First-principles data

Within MVS, Ga3BP4 [I-42m, No. 121] (at 12 GPa) is found to have a theoretical energy gap of 1.38 eV.
VFe2Ni5 [I4/mmm, No. 139] was studied in r2SCAN meta-GGA (remark: doubtful), where its theoretical energy gap equals 0.00 eV.
Within optPBE-vdW, Au9Li [Pmmm, No. 47] is found to have a theoretical energy gap of 0.00 eV.
Within GAM, CrHfCN [Imma, No. 74] is found to have a theoretical energy gap of 0.00 eV.
CuAs3O8 [C2/m, No. 12] was studied in HSE03, where its theoretical energy gap equals 0.53 eV.
MoWCo4Ni2 [Cmmm, No. 65] was studied in DFT (PBEsol), where its theoretical energy gap equals 0.00 eV.
Pb3Au2Zn2P4 [P-3m1, No. 164] was studied in HSE06 hybrid DFT, where its theoretical energy gap equals 0.00 eV.
Ga4Bi3Sb [I4mm, No. 107] (on the lattice of In4Bi3Sb) was studied in HSE06 hybrid DFT, where its theoretical energy gap equals 0.00 eV.
PdAu4Ag3 [I4/mmm, No. 139] (+1.2% biaxial strain in the (001) plane) was studied in PBEsol+DMFT, where its theoretical energy gap equals 0.00 eV.
Ga4AlInN6 [Cmmm, No. 65] was studied in HISS, where its theoretical energy gap equals 2.09 eV.
Ba3Sn2Ge2 [Immm, No. 71] was studied in DFT (PBEsol), where its theoretical energy gap equals 0.00 eV.
Pt5SSe4Te5 [P3m1] (-0.5% biaxial strain in the (0001) plane) was studied in rSCAN, where its theoretical energy gap equals 0.00 eV.
Within evGW0@r2SCAN, In3Ga4AlAs8 [Pm, No. 6] is found to have a theoretical energy gap of 0.80 eV.
CrRuIrGa [R3m, No. 160] (-1% uniaxial strain along [1-100]) was studied in r2SCAN meta-GGA, where its theoretical energy gap equals 0.00 eV.
Yb2O2S (ytterbium oxysulfide) [P-3m1, No. 164] (at 3 GPa) was studied in LAK (remark: 4f levels left out), where its theoretical energy gap equals 3.86 eV.
Within PBE0-1/3, Mg2Cd2HgTe5 [Cm, No. 8] (+2% biaxial strain in the (001) plane) is found to have a theoretical energy gap of 2.63 eV.
Ag3PTe4 [P-43m, No. 215] was studied in HSE06 hybrid DFT, where its theoretical energy gap equals 0.00 eV.
Within HSE06+D3(BJ), C14H8S2 [P21/c] is found to have a theoretical energy gap of 3.42 eV. Experiment gives it an optical gap of 3.25 eV (powder, absorption edge in diffuse reflectance).
Within HSE06 hybrid DFT, Zr3TaNb8 [R3m, No. 160] is found to have a theoretical energy gap of 0.00 eV.
Within HSE06 hybrid DFT, CsBi2NbSe6 [C2/m, No. 12] is found to have a theoretical energy gap of 1.21 eV.
TiCu2Zn [P4/mmm, No. 123] was studied in HSE06 hybrid DFT, where its theoretical energy gap equals 0.00 eV.
CeIrAl4Ga2 [P4/mmm, No. 123] (+4.5% shear strain between [110] and [001]) was studied in HSE06 hybrid DFT, where its theoretical energy gap equals 0.00 eV.
Within DFT-LDA, monoclinic benzene (C6H6) (at 1 GPa) is found to have a theoretical energy gap of 3.83 eV.
Na2BaSiSe4 [I-42m, No. 121] was studied in HSE06 hybrid DFT, where its theoretical energy gap equals 3.22 eV.